Relaxed structures from a DFT study of Ce on Li's site in LiTaO3 (R3c)

They can include metastable forms and reference structures, such as a clean host or a free molecule. Learned potentials proposed many of the starting structures, and made any amorphous part.

A periodic cell (CeLi37O114Ta38, charge +3), relaxed in r2SCAN with forces of up to 0.16 eV/Å left:
190
Lattice="7.706 10.3812 4.6005 12.8434 -1.483 -4.6005 -5.1374 11.8642 -4.6005" pbc="T T T"
O 8.285 8.955 -7.668
O 6.185 10.593 -7.67
O 8.651 11.593 -7.671
Li 5.142 8.917 -6.911
Li 10.257 8.891 -6.911
Li 7.722 13.333 -6.913
Ta 10.305 5.931 -6.16
Ta 2.555 10.355 -6.16
Ta 7.707 10.38 -6.197
Ta 10.261 14.855 -6.161
O 6.693 9.066 -5.29
O 9.353 10.162 -5.291
O 7.075 11.917 -5.291
O 12.189 3.077 -5.241
O 9.286 4.613 -5.207
O 6.79 5.728 -5.226
O 11.939 5.752 -5.211
O 4.495 7.455 -5.221
O 9.616 7.469 -5.247
O 1.583 9.031 -5.21
O 11.848 9.063 -5.22
O -0.858 10.152 -5.241
O 4.231 10.183 -5.248
O 1.924 11.898 -5.208
O 12.195 11.914 -5.226
O 4.136 13.502 -5.226
O 9.274 13.49 -5.247
O 6.779 14.626 -5.222
O 11.912 14.631 -5.208
O 9.6 16.36 -5.211
O 11.791 17.913 -5.24
Li 10.279 2.999 -4.579
Li 2.574 7.401 -4.561
Li 7.698 7.425 -4.569
Li 12.853 7.425 -4.561
Li 0.029 11.843 -4.579
Li 5.152 11.866 -4.569
Li 10.271 11.851 -4.569
Li 7.692 16.315 -4.561
Li 12.813 16.298 -4.579
Ta 10.141 0.087 -3.888
Ta 7.727 4.454 -3.886
Ta 12.848 4.458 -3.863
Ta 0.006 8.89 -3.862
Ta 5.131 8.904 -3.888
Ta 10.273 8.888 -3.889
Ta 2.564 13.326 -3.886
Ta 7.716 13.349 -3.889
Ta -2.424 13.418 -3.888
Ta 12.829 13.361 -3.886
Ta 15.404 17.634 -3.887
Ta 10.265 17.795 -3.862
O 8.574 -0.176 -2.903
O 5.771 1.536 -2.936
O 10.914 1.543 -2.922
O 3.562 3.122 -2.921
O 8.707 3.125 -2.926
O 13.86 3.117 -2.938
O 11.201 4.242 -2.918
O 6.058 4.258 -2.932
O 3.216 5.985 -2.943
O 8.357 5.982 -2.916
O 13.494 5.989 -2.926
O 1.01 7.565 -2.926
O 6.158 7.599 -2.938
O 11.272 7.578 -2.935
O -1.66 8.684 -2.936
O 3.497 8.696 -2.935
O 8.623 8.7 -2.929
O 13.759 8.691 -2.943
O 0.643 10.425 -2.918
O 5.793 10.429 -2.929
O 10.89 10.431 -2.939
O 16.065 10.422 -2.922
O -1.55 12.022 -2.921
O 3.573 12.018 -2.915
O 8.705 12.015 -2.929
O 13.834 12.015 -2.932
O 0.923 13.143 -2.925
O 6.072 13.113 -2.938
O 11.191 13.143 -2.915
O 16.335 13.128 -2.935
O -1.87 14.908 -2.904
O 3.229 14.87 -2.933
O 8.352 14.869 -2.935
O 13.49 14.875 -2.926
O 16.416 16.41 -2.903
O 1.014 16.479 -2.936
O 6.145 16.467 -2.943
O 11.276 16.476 -2.918
O 3.493 17.599 -2.921
O 8.616 17.589 -2.926
O 13.757 17.578 -2.92
O 10.92 19.342 -2.937
Li 10.288 5.937 -2.296
Li 15.346 5.896 -2.274
Li 0.003 6.006 -2.274
Li 5.143 5.97 -2.281
Li 2.568 10.367 -2.297
Li 7.706 10.38 -2.314
Li 12.808 10.366 -2.281
Li 5.169 14.805 -2.281
Li 10.264 14.837 -2.296
Li 7.77 19.239 -2.274
Li 7.673 1.506 -2.236
Li 0.037 14.847 -2.236
Li 15.409 14.789 -2.236
Ta 0.051 3.138 -1.678
Ta 17.806 7.371 -1.678
Ta 5.263 20.632 -1.678
Ta 10.28 2.948 -1.583
Ta 5.171 3.006 -1.616
Ta 2.567 7.417 -1.581
Ta 7.714 7.408 -1.584
Ta 12.844 7.411 -1.581
Ta -0.016 11.868 -1.583
Ta 5.129 11.861 -1.583
Ta 10.278 11.873 -1.584
Ta 15.363 11.872 -1.616
Ta 2.588 16.265 -1.616
Ta 7.71 16.314 -1.581
Ta 12.857 16.326 -1.583
O 2.129 0.046 -0.662
O 19.448 10.715 -0.662
O 1.544 20.376 -0.662
O 4.174 1.666 -0.621
O 1.604 2.723 -0.609
O 6.794 2.751 -0.638
O 4.479 4.498 -0.63
O 9.605 4.495 -0.633
O 1.566 6.098 -0.625
O 6.697 6.099 -0.634
O 11.827 6.087 -0.647
O 4.217 7.196 -0.644
O 9.354 7.227 -0.613
O 14.487 7.204 -0.626
O 7.063 8.94 -0.584
O 17.389 8.925 -0.609
O 1.928 8.961 -0.648
O 12.21 8.952 -0.644
O 4.153 10.532 -0.611
O 9.277 10.544 -0.582
O 14.415 10.528 -0.629
O 11.92 11.648 -0.635
O 1.661 11.681 -0.633
O 6.781 11.66 -0.583
O 17.023 11.679 -0.623
O 4.504 13.396 -0.634
O 9.615 13.384 -0.612
O 14.771 13.406 -0.637
O 1.555 14.986 -0.637
O 6.694 14.996 -0.643
O 11.855 14.967 -0.632
O 4.226 16.116 -0.63
O 9.366 16.096 -0.648
O 1.925 17.798 -0.621
O 7.069 17.841 -0.626
O 4.126 19.494 -0.608
Li 5.116 8.848 -0.07
Li 10.329 8.902 -0.07
Li 7.675 13.391 -0.069
Li 7.676 4.444 0.008
Li 2.556 4.489 0.042
Li 15.382 8.866 0.043
Li 12.863 13.321 0.008
Li 2.582 13.376 0.008
Li 5.181 17.785 0.043
Ta 5.122 5.912 0.704
Ta 10.249 5.862 0.672
Ta 2.522 10.438 0.672
Ta 7.706 10.38 0.684
Ta 12.869 10.377 0.704
Ta 10.349 14.842 0.672
Ta 5.129 14.853 0.704
O 10.961 7.428 1.642
O 5.747 7.48 1.636
O 3.521 9.04 1.643
O 11.198 10.135 1.637
O 6.174 13.528 1.638
O 8.638 14.675 1.644
O 3.481 5.728 1.68
O 13.849 9.049 1.679
O 5.79 16.366 1.68
O 8.665 9.117 1.826
O 6.133 10.184 1.826
O 8.323 11.843 1.825
Li 7.656 7.392 2.288
Li 10.318 11.832 2.288
Li 5.144 11.917 2.289
Ce 7.707 10.373 4.203

A periodic cell (CeLi37O114Ta38, charge +1), relaxed in r2SCAN with forces of up to 0.16 eV/Å left:
190
Lattice="7.706 10.3812 4.6005 12.8434 -1.483 -4.6005 -5.1374 11.8642 -4.6005" pbc="T T T"
O 8.307 8.945 -7.626
O 6.158 10.577 -7.629
O 8.644 11.62 -7.632
Li 5.14 8.912 -6.903
Li 10.256 8.894 -6.899
Li 7.712 13.333 -6.907
Ta 10.292 5.931 -6.163
Ta 2.555 10.363 -6.162
Ta 7.703 10.38 -6.232
Ta 10.261 14.847 -6.163
O 6.688 9.072 -5.278
O 9.345 10.157 -5.28
O 7.078 11.913 -5.277
O 12.197 3.106 -5.236
O 9.285 4.608 -5.201
O 6.786 5.734 -5.216
O 11.931 5.763 -5.206
O 4.487 7.455 -5.21
O 9.61 7.466 -5.238
O 1.591 9.028 -5.205
O 11.847 9.06 -5.21
O -0.844 10.129 -5.234
O 4.225 10.188 -5.237
O 1.911 11.895 -5.201
O 12.184 11.91 -5.217
O 4.137 13.496 -5.213
O 9.276 13.488 -5.237
O 6.776 14.629 -5.208
O 11.912 14.637 -5.203
O 9.588 16.35 -5.206
O 11.755 17.908 -5.238
Li 10.286 2.98 -4.574
Li 2.571 7.402 -4.556
Li 7.692 7.431 -4.569
Li 12.848 7.424 -4.557
Li 0.008 11.846 -4.567
Li 10.262 11.845 -4.567
Li 5.155 11.863 -4.568
Li 7.69 16.314 -4.556
Li 12.82 16.316 -4.571
Ta 10.17 0.058 -3.871
Ta 7.72 4.457 -3.881
Ta 12.838 4.455 -3.871
Ta 0.004 8.895 -3.867
Ta 5.135 8.908 -3.89
Ta 10.262 8.894 -3.89
Ta 2.567 13.327 -3.88
Ta 7.71 13.342 -3.891
Ta -2.467 13.401 -3.867
Ta 12.825 13.359 -3.882
Ta 15.408 17.68 -3.87
Ta 10.267 17.79 -3.869
O 8.564 -0.179 -2.901
O 5.767 1.536 -2.928
O 10.904 1.543 -2.901
O 3.562 3.123 -2.912
O 8.696 3.131 -2.909
O 13.852 3.124 -2.927
O 11.198 4.247 -2.904
O 6.055 4.265 -2.931
O 3.222 5.988 -2.938
O 8.356 5.985 -2.911
O 13.49 5.998 -2.925
O 1.015 7.56 -2.926
O 6.154 7.598 -2.931
O 11.26 7.579 -2.93
O -1.653 8.685 -2.925
O 3.497 8.702 -2.929
O 8.616 8.704 -2.923
O 13.748 8.698 -2.938
O 0.645 10.421 -2.905
O 5.792 10.428 -2.921
O 10.888 10.432 -2.932
O 16.058 10.423 -2.913
O -1.555 12.022 -2.9
O 3.569 12.011 -2.91
O 8.699 12.011 -2.922
O 13.822 12.013 -2.933
O 0.925 13.14 -2.914
O 6.067 13.111 -2.929
O 11.184 13.144 -2.913
O 16.329 13.128 -2.93
O -1.871 14.912 -2.898
O 3.229 14.86 -2.927
O 8.351 14.862 -2.927
O 13.485 14.868 -2.912
O 16.419 16.408 -2.899
O 1.011 16.478 -2.929
O 6.138 16.459 -2.937
O 11.268 16.472 -2.907
O 3.486 17.594 -2.912
O 8.603 17.584 -2.928
O 13.755 17.577 -2.899
O 10.911 19.332 -2.926
Li 10.279 5.936 -2.278
Li 15.356 5.903 -2.266
Li -0.001 5.992 -2.266
Li 5.14 5.963 -2.275
Li 2.565 10.37 -2.277
Li 7.702 10.381 -2.292
Li 12.808 10.37 -2.276
Li 5.16 14.807 -2.273
Li 10.264 14.833 -2.277
Li 7.751 19.246 -2.266
Li 7.68 1.498 -2.243
Li 0.026 14.839 -2.243
Li 15.406 14.802 -2.245
Ta 0.036 3.108 -1.657
Ta 17.838 7.373 -1.658
Ta 5.241 20.662 -1.656
Ta 5.171 2.998 -1.597
Ta 10.274 2.953 -1.576
Ta 2.563 7.423 -1.582
Ta 7.711 7.412 -1.579
Ta 12.837 7.406 -1.584
Ta -0.014 11.868 -1.574
Ta 5.127 11.858 -1.576
Ta 10.269 11.872 -1.579
Ta 15.362 11.876 -1.6
Ta 2.579 16.269 -1.598
Ta 7.713 16.314 -1.582
Ta 12.85 16.323 -1.575
O 2.226 0.074 -0.656
O 19.371 10.799 -0.652
O 1.506 20.271 -0.655
O 4.202 1.7 -0.577
O 1.61 2.739 -0.591
O 6.808 2.761 -0.636
O 4.476 4.511 -0.635
O 9.601 4.5 -0.624
O 1.577 6.109 -0.61
O 6.698 6.091 -0.63
O 11.82 6.085 -0.643
O 4.218 7.197 -0.648
O 9.349 7.231 -0.605
O 14.469 7.21 -0.613
O 7.054 8.932 -0.571
O 17.369 8.926 -0.593
O 1.923 8.965 -0.646
O 12.203 8.953 -0.647
O 4.152 10.529 -0.603
O 9.283 10.543 -0.572
O 14.399 10.521 -0.637
O 1.66 11.677 -0.626
O 6.772 11.668 -0.569
O 11.922 11.655 -0.632
O 16.971 11.689 -0.581
O 4.491 13.397 -0.63
O 9.609 13.382 -0.604
O 14.75 13.414 -0.636
O 1.551 14.964 -0.639
O 6.689 14.993 -0.647
O 11.846 14.968 -0.625
O 4.234 16.109 -0.635
O 9.367 16.096 -0.646
O 1.934 17.749 -0.573
O 7.066 17.826 -0.612
O 4.129 19.482 -0.589
Li 7.687 4.447 0.026
Li 2.557 4.474 0.05
Li 5.107 8.84 -0.033
Li 10.332 8.896 -0.034
Li 15.386 8.875 0.047
Li 12.848 13.334 0.024
Li 2.572 13.361 0.023
Li 7.669 13.403 -0.033
Li 5.165 17.789 0.045
Ta 5.118 5.912 0.703
Ta 10.256 5.877 0.692
Ta 2.528 10.419 0.693
Ta 7.703 10.381 0.683
Ta 12.863 10.375 0.701
Ta 10.325 14.842 0.695
Ta 5.128 14.852 0.704
O 10.954 7.429 1.649
O 5.742 7.482 1.619
O 3.515 9.036 1.647
O 11.193 10.13 1.618
O 6.173 13.529 1.622
O 8.631 14.684 1.646
O 3.479 5.73 1.683
O 13.841 9.049 1.683
O 5.788 16.363 1.684
O 8.67 9.107 1.845
O 6.113 10.179 1.841
O 8.324 11.857 1.843
Li 7.648 7.377 2.305
Li 10.338 11.832 2.312
Li 5.127 11.933 2.308
Ce 7.696 10.375 3.988

A periodic cell (CeLi37O114Ta38, charge +2, atomic moments summing to 0.9 μB), relaxed in r2SCAN with forces of up to 0.14 eV/Å left:
190
Lattice="7.706 10.3812 4.6005 12.8434 -1.483 -4.6005 -5.1374 11.8642 -4.6005" pbc="T T T"
O 8.289 8.937 -7.629
O 6.164 10.598 -7.628
O 8.666 11.608 -7.628
Li 5.144 8.917 -6.908
Li 10.253 8.893 -6.909
Li 7.72 13.329 -6.91
Ta 10.301 5.933 -6.159
Ta 2.559 10.357 -6.16
Ta 7.707 10.381 -6.208
Ta 10.261 14.85 -6.16
O 6.694 9.068 -5.274
O 9.351 10.16 -5.275
O 7.077 11.915 -5.275
O 12.191 3.106 -5.247
O 9.287 4.612 -5.207
O 6.79 5.731 -5.221
O 11.937 5.76 -5.206
O 4.493 7.452 -5.21
O 9.617 7.467 -5.239
O 1.591 9.028 -5.206
O 11.851 9.061 -5.209
O -0.835 10.136 -5.247
O 4.229 10.183 -5.24
O 1.922 11.897 -5.208
O 12.192 11.911 -5.221
O 4.14 13.499 -5.22
O 9.275 13.491 -5.238
O 6.778 14.629 -5.21
O 11.913 14.632 -5.208
O 9.594 16.354 -5.207
O 11.766 17.901 -5.246
Li 10.285 2.992 -4.572
Li 2.577 7.397 -4.557
Li 7.698 7.427 -4.57
Li 12.854 7.428 -4.557
Li 0.021 11.842 -4.572
Li 10.268 11.848 -4.57
Li 5.154 11.863 -4.57
Li 7.689 16.313 -4.557
Li 12.816 16.305 -4.572
Ta 10.164 0.078 -3.872
Ta 7.725 4.454 -3.884
Ta 12.849 4.465 -3.859
Ta 0.013 8.884 -3.859
Ta 5.135 8.905 -3.885
Ta 10.27 8.891 -3.885
Ta 2.566 13.327 -3.884
Ta 7.715 13.345 -3.885
Ta -2.444 13.404 -3.872
Ta 12.829 13.358 -3.884
Ta 15.399 17.658 -3.871
Ta 10.257 17.791 -3.859
O 8.569 -0.179 -2.907
O 5.777 1.539 -2.932
O 10.913 1.548 -2.909
O 3.565 3.12 -2.914
O 8.704 3.131 -2.916
O 13.854 3.12 -2.932
O 11.203 4.245 -2.91
O 6.06 4.264 -2.933
O 3.219 5.982 -2.936
O 8.358 5.986 -2.915
O 13.497 5.997 -2.924
O 1.014 7.557 -2.923
O 6.156 7.596 -2.93
O 11.271 7.578 -2.929
O -1.654 8.687 -2.932
O 3.497 8.695 -2.929
O 8.622 8.7 -2.923
O 13.76 8.694 -2.936
O 0.645 10.42 -2.911
O 5.793 10.428 -2.924
O 10.893 10.431 -2.93
O 16.064 10.425 -2.915
O -1.546 12.019 -2.909
O 3.575 12.014 -2.914
O 8.704 12.014 -2.923
O 13.827 12.013 -2.933
O 0.93 13.141 -2.916
O 6.07 13.116 -2.93
O 11.187 13.142 -2.914
O 16.329 13.13 -2.932
O -1.87 14.914 -2.907
O 3.233 14.865 -2.933
O 8.351 14.869 -2.929
O 13.485 14.869 -2.916
O 16.42 16.408 -2.906
O 1.014 16.473 -2.932
O 6.141 16.466 -2.935
O 11.271 16.476 -2.91
O 3.489 17.597 -2.914
O 8.607 17.588 -2.924
O 13.751 17.575 -2.909
O 10.92 19.334 -2.933
Li 10.284 5.936 -2.281
Li 15.356 5.9 -2.267
Li 0.002 5.994 -2.268
Li 5.142 5.961 -2.279
Li 2.569 10.368 -2.281
Li 7.706 10.379 -2.295
Li 12.814 10.368 -2.279
Li 5.162 14.809 -2.278
Li 10.265 14.833 -2.28
Li 7.76 19.245 -2.267
Li 7.683 1.501 -2.243
Li 0.029 14.839 -2.243
Li 15.407 14.798 -2.243
Ta 0.026 3.128 -1.655
Ta 17.827 7.354 -1.656
Ta 5.268 20.659 -1.656
Ta 5.175 3 -1.605
Ta 10.279 2.954 -1.574
Ta 2.57 7.419 -1.575
Ta 7.716 7.406 -1.582
Ta 12.839 7.412 -1.575
Ta -0.01 11.866 -1.575
Ta 5.127 11.859 -1.581
Ta 10.278 11.874 -1.581
Ta 15.364 11.876 -1.605
Ta 2.582 16.263 -1.604
Ta 7.711 16.309 -1.575
Ta 12.852 16.32 -1.575
O 2.228 0.063 -0.671
O 19.382 10.797 -0.67
O 1.511 20.286 -0.671
O 4.203 1.693 -0.587
O 1.596 2.723 -0.601
O 6.808 2.759 -0.637
O 4.482 4.509 -0.637
O 9.606 4.501 -0.627
O 1.572 6.101 -0.615
O 6.703 6.094 -0.631
O 11.826 6.086 -0.641
O 4.222 7.194 -0.645
O 9.354 7.229 -0.607
O 14.481 7.207 -0.616
O 7.064 8.94 -0.581
O 17.395 8.917 -0.601
O 1.929 8.96 -0.641
O 12.21 8.956 -0.645
O 4.155 10.53 -0.606
O 9.277 10.544 -0.58
O 14.405 10.523 -0.636
O 1.666 11.675 -0.626
O 6.781 11.659 -0.581
O 11.921 11.655 -0.632
O 16.983 11.69 -0.589
O 4.497 13.393 -0.631
O 9.613 13.383 -0.607
O 14.757 13.412 -0.636
O 1.556 14.97 -0.636
O 6.69 14.992 -0.644
O 11.849 14.966 -0.625
O 4.234 16.11 -0.637
O 9.366 16.095 -0.641
O 1.935 17.759 -0.588
O 7.068 17.834 -0.616
O 4.13 19.504 -0.6
Li 7.688 4.446 0.023
Li 2.557 4.472 0.039
Li 5.12 8.847 -0.028
Li 10.328 8.904 -0.027
Li 15.397 8.873 0.04
Li 12.855 13.33 0.023
Li 2.577 13.362 0.023
Li 7.673 13.387 -0.027
Li 5.165 17.794 0.039
Ta 5.12 5.908 0.705
Ta 10.253 5.878 0.69
Ta 2.534 10.425 0.69
Ta 7.706 10.381 0.685
Ta 12.872 10.376 0.705
Ta 10.332 14.836 0.69
Ta 5.126 14.855 0.705
O 10.962 7.434 1.648
O 5.743 7.477 1.62
O 3.526 9.034 1.649
O 11.203 10.133 1.62
O 6.173 13.533 1.621
O 8.63 14.675 1.649
O 3.482 5.727 1.683
O 13.849 9.049 1.683
O 5.789 16.366 1.682
O 8.675 9.116 1.823
O 6.126 10.174 1.821
O 8.319 11.854 1.82
Li 7.65 7.392 2.304
Li 10.321 11.826 2.304
Li 5.146 11.922 2.306
Ce 7.706 10.385 4.117

A periodic cell (CeLi15O48Ta16, charge +3), relaxed in HSE06 with forces of up to 0.16 eV/Å left:
80
Lattice="5.1374 -8.8982 0 -5.1374 -8.8982 0 -5.1374 -2.9661 -9.201" pbc="T T T"
Li -7.666 -16.295 -9.158
Li -2.597 -16.293 -9.16
Li -5.131 -11.904 -9.161
Ta -7.564 -10.322 -8.455
Ta -2.69 -10.289 -8.454
Ta -5.154 -6.088 -8.457
Ta -5.136 -14.831 -8.41
O -4.184 -19.564 -7.672
O -1.51 -11.637 -7.663
O -4.575 -4.381 -7.677
O -4.12 -16.151 -7.477
O -1.629 -15.072 -7.472
O -6.786 -15.045 -7.479
O -4.495 -13.286 -7.485
O -6.678 -11.674 -7.469
O -4.247 -10.561 -7.46
O -7.017 -8.833 -7.462
O -1.955 -8.841 -7.477
O -4.137 -7.299 -7.458
Li -5.135 -17.838 -6.973
Li -7.739 -13.326 -6.973
Li -2.532 -13.328 -6.969
Li -5.134 -8.9 -6.76
Ta 0.001 -11.869 -6.211
Ta -2.576 -16.321 -6.136
Ta -5.124 -11.876 -6.136
Ta -2.565 -7.407 -6.136
O -1.031 -13.157 -5.295
O -0.594 -10.319 -5.299
O -3.497 -3.218 -5.297
O -3.545 -17.659 -5.198
O -3.218 -14.787 -5.195
O -6.123 -13.194 -5.189
O -3.481 -12.042 -5.195
O -0.919 -7.608 -5.19
O -3.236 -5.891 -5.2
O -5.755 -10.348 -5.132
O -3.564 -8.713 -5.129
O -6.08 -7.631 -5.126
Li -2.501 -10.371 -4.651
Li -2.581 -1.546 -4.659
Li -5.133 -14.831 -4.606
Li -0.041 -14.784 -4.646
Ta -2.591 -13.379 -3.923
Ta -5.137 -8.9 -3.855
Ta -0.013 -8.868 -3.925
Ta -2.533 -4.455 -3.924
O -1.517 -14.616 -2.955
O -1.62 -9.166 -2.956
O -1.986 -2.903 -2.962
O -4.197 -13.551 -2.912
O 0.93 -13.52 -2.937
O -1.895 -11.834 -2.943
O 0.972 -10.232 -2.933
O 0.642 -7.382 -2.915
O -1.574 -5.757 -2.91
O -1.553 -18 -2.714
O -4.178 -10.145 -2.712
O -4.532 -7.447 -2.712
Li -2.535 -16.272 -2.286
Li 0 -11.864 -2.29
Li -2.546 -7.466 -2.291
Li -0.052 -2.962 -2.293
Ta 0.059 -14.668 -1.634
Ta -2.451 -10.513 -1.636
Ta 2.403 -10.422 -1.637
Ta 0.003 -5.939 -1.634
O -1.096 -15.978 -0.631
O -0.645 -13.253 -0.595
O 1.534 -11.731 -0.593
O -3.568 -11.648 -0.576
O -0.878 -10.605 -0.593
O 1.99 -8.874 -0.583
O -3.012 -8.849 -0.638
O -0.967 -7.238 -0.603
O -3.531 -6.165 -0.579
O 1.617 -6.122 -0.604
O -0.635 -4.436 -0.608
O -1.018 -1.865 -0.635
Ce -5.137 -8.898 -0.403

A periodic cell (CeLi15O48Ta16, charge +2, net moment 1 μB), relaxed in HSE06 with forces of up to 0.14 eV/Å left:
80
Lattice="5.1374 -8.8982 0 -5.1374 -8.8982 0 -5.1374 -2.9661 -9.201" pbc="T T T"
Li -7.675 -16.294 -9.163
Li -2.594 -16.304 -9.164
Li -5.125 -11.897 -9.165
Ta -7.577 -10.336 -8.458
Ta -2.673 -10.294 -8.46
Ta -5.16 -6.073 -8.459
Ta -5.137 -14.832 -8.417
O -4.159 -19.549 -7.621
O -1.535 -11.623 -7.614
O -4.574 -4.411 -7.627
O -4.125 -16.155 -7.477
O -1.634 -15.071 -7.465
O -6.787 -15.04 -7.48
O -4.489 -13.289 -7.485
O -6.677 -11.679 -7.461
O -4.249 -10.561 -7.466
O -7.015 -8.832 -7.469
O -1.953 -8.838 -7.469
O -4.138 -7.3 -7.462
Li -5.133 -17.843 -6.962
Li -7.745 -13.328 -6.96
Li -2.529 -13.325 -6.957
Li -5.134 -8.9 -6.784
Ta 0.001 -11.869 -6.22
Ta -2.573 -16.321 -6.144
Ta -5.127 -11.875 -6.144
Ta -2.564 -7.411 -6.143
O -1.036 -13.152 -5.29
O -0.587 -10.317 -5.293
O -3.498 -3.224 -5.291
O -3.537 -17.66 -5.198
O -3.216 -14.787 -5.198
O -6.122 -13.195 -5.191
O -3.484 -12.034 -5.196
O -0.919 -7.608 -5.192
O -3.241 -5.897 -5.201
O -5.758 -10.347 -5.138
O -3.563 -8.717 -5.134
O -6.077 -7.629 -5.132
Li -2.583 -1.554 -4.654
Li -5.132 -14.831 -4.595
Li -0.046 -14.777 -4.645
Li -2.492 -10.369 -4.646
Ta -2.589 -13.363 -3.921
Ta -5.137 -8.901 -3.863
Ta 0 -8.878 -3.922
Ta -2.548 -4.461 -3.923
O -1.518 -14.611 -2.973
O -1.616 -9.168 -2.975
O -1.99 -2.905 -2.98
O -4.199 -13.543 -2.915
O 0.925 -13.519 -2.935
O -1.892 -11.829 -2.942
O 0.974 -10.237 -2.931
O 0.65 -7.382 -2.919
O -1.58 -5.763 -2.912
O -1.56 -18.007 -2.734
O -4.168 -10.147 -2.729
O -4.534 -7.437 -2.732
Li -2.536 -16.264 -2.285
Li 0.001 -11.864 -2.288
Li -2.538 -7.469 -2.288
Li -0.058 -2.967 -2.289
Ta 0.031 -14.679 -1.62
Ta -2.446 -10.486 -1.62
Ta 2.425 -10.441 -1.623
Ta 0.002 -5.938 -1.623
O -1.159 -15.888 -0.644
O -0.65 -13.234 -0.6
O 1.521 -11.745 -0.597
O -3.565 -11.638 -0.572
O -0.859 -10.608 -0.597
O 1.998 -8.881 -0.58
O -2.903 -8.84 -0.65
O -0.945 -7.228 -0.589
O -3.542 -6.17 -0.574
O 1.597 -6.108 -0.59
O -0.638 -4.459 -0.595
O -1.063 -1.961 -0.646
Ce -5.138 -8.894 -0.469

A periodic cell (CeLi15O48Ta16, charge +1), relaxed in HSE06 with forces of up to 0.10 eV/Å left:
80
Lattice="5.1374 -8.8982 0 -5.1374 -8.8982 0 -5.1374 -2.9661 -9.201" pbc="T T T"
Li -2.586 -16.284 -9.133
Li -5.141 -11.888 -9.137
Li -2.522 -7.411 -9.135
Ta -2.675 -10.317 -8.452
Ta -5.138 -14.836 -8.427
Ta -7.603 -10.331 -8.447
Ta -5.14 -6.056 -8.446
O -4.192 -19.533 -7.627
O -1.538 -11.652 -7.616
O -4.555 -4.399 -7.631
O -4.118 -16.152 -7.461
O -6.793 -15.052 -7.466
O -4.505 -13.297 -7.453
O -4.262 -10.562 -7.45
O -1.623 -15.062 -7.445
O -6.697 -11.67 -7.439
O -1.963 -8.859 -7.432
O -7.016 -8.834 -7.448
O -4.145 -7.309 -7.449
Li -5.134 -17.828 -6.943
Li -2.542 -13.332 -6.932
Li -2.599 -4.435 -6.923
Li -5.133 -8.9 -6.773
Ta -0.004 -11.866 -6.243
Ta -2.567 -16.317 -6.132
Ta -5.131 -11.865 -6.137
Ta -2.56 -7.419 -6.132
O -1.035 -13.15 -5.282
O -0.591 -10.325 -5.283
O -3.505 -3.221 -5.293
O -3.542 -17.658 -5.181
O -3.22 -14.784 -5.182
O -6.131 -13.198 -5.177
O -3.486 -12.035 -5.177
O -0.915 -7.607 -5.175
O -3.246 -5.896 -5.191
O -5.765 -10.362 -5.106
O -3.549 -8.712 -5.107
O -6.085 -7.619 -5.111
Li -0.042 -14.767 -4.634
Li -2.485 -10.371 -4.636
Li 0.004 -5.924 -4.589
Li -2.59 -1.558 -4.642
Ta -2.577 -13.36 -3.905
Ta -0.002 -8.89 -3.906
Ta -2.558 -4.455 -3.917
Ta -5.135 -8.903 -3.847
O -1.521 -14.623 -2.956
O -1.626 -9.172 -2.958
O -1.997 -2.899 -2.967
O -4.195 -13.55 -2.899
O 0.925 -13.512 -2.932
O -1.888 -11.836 -2.924
O 0.963 -10.237 -2.917
O 0.638 -7.388 -2.898
O -1.585 -5.758 -2.897
O -1.592 -17.996 -2.708
O -4.165 -10.177 -2.703
O -4.522 -7.422 -2.699
Li -2.559 -16.251 -2.27
Li 0.006 -11.868 -2.256
Li -2.531 -7.463 -2.278
Li -0.057 -2.98 -2.288
Ta 0.051 -14.704 -1.608
Ta -2.472 -10.485 -1.603
Ta 2.445 -10.421 -1.613
Ta -0.007 -5.935 -1.601
O -1.179 -15.878 -0.604
O -0.641 -13.243 -0.568
O -3.557 -11.678 -0.552
O 1.526 -11.722 -0.566
O -0.877 -10.6 -0.569
Ce -5.16 -8.885 -0.644
O 1.967 -8.865 -0.555
O -2.927 -8.826 -0.63
O -0.948 -7.232 -0.569
O -3.511 -6.141 -0.552
O 1.584 -6.104 -0.565
O -0.649 -4.463 -0.57
O -1.038 -1.966 -0.633
